compound; space group; case; functional; remark; result; lab value
SnPTe3; C2/m; -; r²SCAN+rVV10; doubtful; average DOS within approximately ±0.2 eV of the Fermi level 0.123 states/eV per atom; -
PbTi2ZrS6; P4/mmm, no. 123; -; rev-vdW-DF2; doubtful; average DOS within approximately ±0.2 eV of the Fermi level 0.604 states/eV per atom; -
K2NiF4-type La2NiO4; -; -; GGA-PBE; -; "average DOS within approximately ±0.2 eV of the Fermi level 0.265 states/eV per atom; spin polarisation in the vicinity of the Fermi level -47.77 %; maximum site-projected spin moment 0.517 μB"; La2NiO4 (P42/ncm): ordered moment 1.7 μB (for Ni, roughly)
ordered Mg0.5Zn0.5O; P3m1, no. 156; ε_[0001] = -1%, uniaxial; PBE+D3(BJ); -; "elastic strain energy 0.471 meV atom⁻¹; σ (uniaxial, tension positive) -1.026 GPa"; -